Calculated properties

## GaS (space group Pnnm, orthorhombic)
GGA-PBEsol results
volume: 20 Å^3/atom
experimental value: GaS (P63/mmc): volume 21.57 Å³/atom (diffraction)

## Pt<sub>5</sub>Ge (space group C2/m, monoclinic)
MACE-MPA-0 (machine-learned potential) results
remark: without LO-TO splitting
highest optical phonon frequency at Γ: 223 cm⁻¹